## BaSb2O6 in P-31m, -1.2% biaxial strain in the (0001) plane
PW91 results
atomic volume: 16 Å³ per atom
observed: unstrained BaSb2O6 (P-31m): volume 15.59 Å³/atom (294 K, diffraction)

## NiW in #166
PBE results
formation energy: 0.2 eV/atom

## SnCd₃Se₂Te₂ in #99
PBE results
electronic density of states near the Fermi level (within about 0.2 eV): 0.255 states/eV per atom

## HgCd₃S₃Se in #156
Stillinger-Weber (force field) results
C44: 31.24 GPa

## NaCoAs3O9 in Cc
r2SCAN results
magnetic moment: 0.2 Bohr magnetons per atom

## KLaRu2O6 in I-42m, +1.5% biaxial strain in the (001) plane
HSE06 results
magnetic moment: 0.4 Bohr magnetons per atom

## HfSeO, sheet, +1% biaxial strain in its plane
r2SCAN results
computed minimum vertical band gap: 2.134 eV

## Mg₃CuS₄ in #187
SevenNet-l3i5 (machine-learned potential) results
C44: 23.19 GPa